Simulation summary

mBJ gives ordered Ga0.75Al0.25N (P3m1, trigonal) (biaxially strained by +2.4% in the (0001) plane) a calculated direct gap E_g,dir of 3.253 eV. As measured, Ga0.75Al0.25N (alloy, P63mc) has a band gap of 3.95 eV (film, 106 nm, 300 K, spectroscopic ellipsometry).
PBEsol gives ceria (CeO2) (Fm-3m, cubic) (under uniaxial strain of +2.4% in the [110] direction) a calculated direct gap E_g,dir of 2.011 eV. In the lab, unstrained CeO2 (cubic fluorite, Fm-3m) shows a smallest direct gap of 3.27 eV (powder, UV-vis absorption).
evGW0@r2SCAN predicts that Al3PAsSb (C222, orthorhombic) (under uniaxial strain of -2% in the [010] direction) has a calculated direct gap E_g,dir of 1.797 eV.
r2SCAN+rVV10 predicts that Cs2KCoH6 (Fm-3m, cubic) has a calculated direct gap E_g,dir of 2.311 eV.
HSE06 predicts that palmierite-type strontium orthovanadate (biaxially strained by -3% in the (10-10) plane) has a calculated direct gap E_g,dir of 5.461 eV. When unstrained Sr3V2O8 (R-3m) is measured, the band gap is 3.45 eV (powder, 295 K, UV-visible diffuse reflectance).
optPBE-vdW predicts that Cs2PdH4 (P4_2/mnm, tetragonal) has a calculated direct gap E_g,dir of 2.828 eV.
HSE06 predicts that Cu2ZnGeTe4 (I-4) has a calculated direct gap E_g,dir of 0.740 eV.
TPSSh predicts that Mg4InNbO8 (F-43m) has a calculated direct gap E_g,dir of 4.150 eV.
HSE06 gives Pb4P2IBr (P2/m, monoclinic) (same cell size and shape as Ba4P2IBr) a calculated direct gap E_g,dir of 0.335 eV.
LDA (VWN) gives AgCd2InS4 (I-42m, tetragonal) a calculated direct gap E_g,dir of 0.448 eV.
RS-DDH predicts that wurtzite MgSe (P63mc) has a calculated direct gap E_g,dir of 4.117 eV. In experiments on MgSe (zincblende, F-43m), the band gap is 4.0 eV.
DD-r2SCANH predicts that indium monosulfide (R3m, rhombohedral) has a calculated direct gap E_g,dir of 2.062 eV. In the lab, InS (orthorhombic, Pnnm) shows a smallest direct gap of 2.58 eV (single crystal, 10 K, optical absorption).